{"formula": "C20H16Br2", "sg": "P-1", "case": "at 3 GPa", "xc": "r²SCAN+D3(BJ)", "theoretical direct band gap [eV]": 3.252}
{"formula": "fcc argon", "case": "at 4 GPa", "xc": "rVV10", "theoretical direct band gap [eV]": 8.922, "expt.": "Ar (fcc, Fm-3m) at ambient pressure: band gap 14.2 eV"}
{"formula": "ZnCdSeTe", "sg": "P3m1", "xc": "DFT-LDA", "theoretical direct band gap [eV]": 0.523}
{"formula": "ordered Si0.375Ge0.625O2", "sg": "P1", "case": "at 3 GPa", "xc": "HSE12", "theoretical direct band gap [eV]": 6.808}
{"formula": "K4AuCuAsP", "sg": "Cm", "xc": "WC", "theoretical direct band gap [eV]": 1.064}
{"formula": "Ag2GaBiGeO6", "sg": "C2", "xc": "r2SCAN meta-GGA", "theoretical direct band gap [eV]": 2.588}
{"formula": "CdS", "sg": "P3m1", "xc": "r2SCAN meta-GGA", "theoretical direct band gap [eV]": 1.583, "expt.": "CdS (hexagonal, P63mc): band gap 2.42 eV"}
{"formula": "Li4CaBi2", "sg": "R-3m", "xc": "r2SCAN meta-GGA", "theoretical direct band gap [eV]": 1.627}
{"formula": "BaYNaTe3", "sg": "Cmcm", "xc": "HSE06 hybrid DFT", "theoretical direct band gap [eV]": 1.787}
{"formula": "C6H4BrNO", "sg": "P2_1/c", "xc": "r²SCAN+D3(BJ)", "theoretical direct band gap [eV]": 2.955}
{"formula": "HI3", "sg": "P2_1/m", "case": "at 4.5 GPa", "xc": "sX-LDA", "theoretical direct band gap [eV]": 0.615}
{"formula": "In2Al2BP5", "sg": "Cm", "case": "(010) in-plane biaxial strain of +1.2%", "xc": "GW (G0W0@r²SCAN)", "theoretical direct band gap [eV]": 1.601}
{"formula": "SrCl2", "sg": "P-3m1", "xc": "vdW-DF3-opt1", "theoretical direct band gap [eV]": 4.971, "expt.": "SrCl2 (Fm-3m): band gap 7.5 eV"}
{"formula": "ZnBi2Se4", "sg": "R3m", "xc": "HSE06+D3(BJ)", "theoretical direct band gap [eV]": 1.195}
{"formula": "AuAlSe2", "sg": "I-42d", "xc": "HSE06 hybrid DFT", "theoretical direct band gap [eV]": 1.170, "direction-averaged hole mass mh (harmonic mean) [mₑ]": 0.348}
{"formula": "LuLiO2", "sg": "P63/mmc", "xc": "HSE06 hybrid DFT", "theoretical direct band gap [eV]": 4.532}
{"formula": "Pb5Ge3O8", "sg": "I4mm", "xc": "DD-r²SCANH", "theoretical direct band gap [eV]": 2.035, "optical transition energy (median) [eV]": 6.006}
{"formula": "CsCdAs3O6", "sg": "R3", "xc": "mBJ", "theoretical direct band gap [eV]": 4.279}
{"formula": "Ba3InO4F", "sg": "I4/mcm", "xc": "r²SCANh", "theoretical direct band gap [eV]": 4.662}
{"formula": "KPH", "sg": "P1", "case": "+3% uniaxial strain along [100], other dimensions held", "xc": "GW (G0W0@r²SCAN)", "theoretical direct band gap [eV]": 3.852}
{"formula": "SrPdBr6", "sg": "R-3", "case": "uniaxial strain ∥ [1-100]: +2%, transverse dimensions constant", "xc": "DD-r²SCANH", "theoretical direct band gap [eV]": 2.159}
{"formula": "YSb2O4Cl", "sg": "P4/mmm", "xc": "DFT (PBEsol)", "theoretical direct band gap [eV]": 1.374}
{"formula": "SrCaPb", "sg": "Pnma", "xc": "HSE06 hybrid DFT", "theoretical direct band gap [eV]": 0.659}
{"formula": "bismuth telluride (Bi2Te3)", "sg": "Fdd2", "case": "(100) in-plane biaxial strain of -2%", "xc": "MVS", "theoretical direct band gap [eV]": 0.755, "expt.": "unstrained Bi2Te3 (R-3m): smallest direct gap 0.18 eV"}
{"formula": "K4Mg2SnSi", "sg": "Amm2", "xc": "LAK", "theoretical direct band gap [eV]": 0.789}
{"formula": "Ag2CdSiS4", "sg": "I-42m", "xc": "HSE06 hybrid DFT", "theoretical direct band gap [eV]": 2.143, "expt.": "Ag2CdSiS4 (Pmn21): band gap 2.56 eV (powder, diffuse reflectance)"}
{"formula": "C4H7BrINTe2", "sg": "Cc", "case": "uniaxial strain ∥ [001]: +2%, transverse dimensions constant", "xc": "PBE0-1/3", "remark": "doubtful: a control may not isolate what it is meant to, or may not be quite as described", "theoretical direct band gap [eV]": 4.080}
{"formula": "ordered Si0.5Sn0.5", "sg": "P3m1", "xc": "HSE06 hybrid DFT", "theoretical direct band gap [eV]": 1.039}
{"formula": "Mg2Ge5ZnO8", "sg": "P4mm", "case": "at 2 GPa", "xc": "MS2", "remark": "doubtful: the gap is so narrow that the bands may be crossed or inverted", "theoretical direct band gap [eV]": 1.129}
{"formula": "cesium hexafluoroplatinate(IV) (Cs2PtF6)", "sg": "Fm-3m", "xc": "HSE06 hybrid DFT", "theoretical direct band gap [eV]": 4.934}
{"formula": "Pb4Sn2Te3Se3", "sg": "C2/m", "xc": "HSE06 hybrid DFT", "theoretical direct band gap [eV]": 0.529}
{"formula": "Na2HgSiSSe3", "sg": "Cm", "xc": "r2SCAN meta-GGA", "theoretical direct band gap [eV]": 1.526}